DFT-PBEsol predicts that rhombohedral FrYSe2 (R-3m) has an atomic volume of 32.0 Å^3/atom.

Experimentally, AgInS2 (I-42d) has a band gap of 1.9 eV (chalcopyrite, direct, at unspecified low temperature, electroreflectance). DFT-PBEsol gives tetragonal silver indium sulfide a theoretical smallest valence-to-conduction band gap at the same k-point of 0.254 eV.

OFR2 gives MoRh2 (Cmcm) a formation enthalpy of -0.25 eV atom⁻¹.

In experiments on VPt3 (I4/mmm), the volume is 14.58 Å³/atom (diffraction). SOGGA11 predicts that D022 VPt3 (I4/mmm) has an atomic volume of 14.7 Å^3/atom.

DFT (r2SCAN) predicts that rhombohedral Pb4Mg3Se2Te5 (R3m) (remark: without LO-TO splitting) has an ω_max(Γ) of 269 1/cm.

DFT (LDA) gives orthorhombic Ca2Ni4B4ON (Cmmm) a D(E) averaged from about 0.4 eV below to about 0.4 eV above E_F of 0.395 states/eV per atom.

PBEsol+DMFT predicts that tetragonal TiPd (P4/mmm) has a largest paramagnetic-state d-shell local moment at long times of 0.328 Bohr magnetons, a largest instantaneous d-electron local moment of 1.675 Bohr magnetons and a mass enhancement m*/m of 1.282.

DFT (r2SCAN) gives cubic W3Mn (Fm-3m) an atomic volume of 15.1 Å^3/atom.

PET-OMat-S (machine-learned potential) predicts that trigonal CdZn5S3Se3 (P3m1) has a softest optical mode frequency at q = 0 (negative if unstable) of 31.91 1/cm, an average lattice thermal conductivity at 300 K of 8.624 W/(m K), a lattice thermal conductivity perpendicular to the c axis at 300 K of 9.106 W/(m K), a c-axis lattice thermal conductivity at 300 K of 7.662 W/(m K) and an isotropic average of the lattice thermal conductivity tensor at 300 K in the absence of isotopic disorder of 8.940 W/(m K).

PBEsol+D3(BJ) predicts that tetragonal AgZn2InS4 (I-42m) has a formation enthalpy of -0.66 eV atom⁻¹.

DFT (r2SCAN) gives CuCdGaS3 (Cm) a polycrystalline shear modulus in the Voigt-Reuss-Hill approximation of 27.85 GPa, a VRH Young's modulus of 74.24 GPa, a Poisson's ratio from the Hill-averaged bulk and shear moduli of 0.333, a polycrystalline longitudinal elastic wave velocity v_l of 4.934 km s⁻¹ and a transverse wave speed c_T in a polycrystalline solid of 2.468 km s⁻¹.

In experiments on AgInTe2 (I-42d), the highest zone-centre phonon is 168 cm⁻¹ (far-infrared reflectivity). PET-OMAD-S (machine-learned potential) predicts that rhombohedral silver indium telluride (R-3m) (remark: without LO-TO splitting) has an ω_max(Γ) of 124 1/cm.

DFT (r2SCAN) predicts that Al6SbAsTe4 (C2/m) has a formation enthalpy of -0.21 eV atom⁻¹.

DFT (LDA) gives tetragonal CaNiAgSi2 (I-4m2) a D(E) averaged from about 0.2 eV below to about 0.2 eV above E_F of 0.512 states/eV per atom.

MACE-MPA-0 (machine-learned potential) predicts that K2NiF4-type dicalcium silicate (sheared by +3% between the [001] and [100] axes) (remark: without LO-TO splitting) has an ω_max(Γ) of 689 1/cm.

SOGGA gives orthorhombic Ge7C (Amm2) (+1.6% (001) biaxial strain, out-of-plane dimension fixed) a D(E) averaged from about 0.2 eV below to about 0.2 eV above E_F of 0.146 states/eV per atom, a strain energy E_s of 5.368 meV atom⁻¹ and an average in-plane stress (tensile positive) of 2.753 GPa.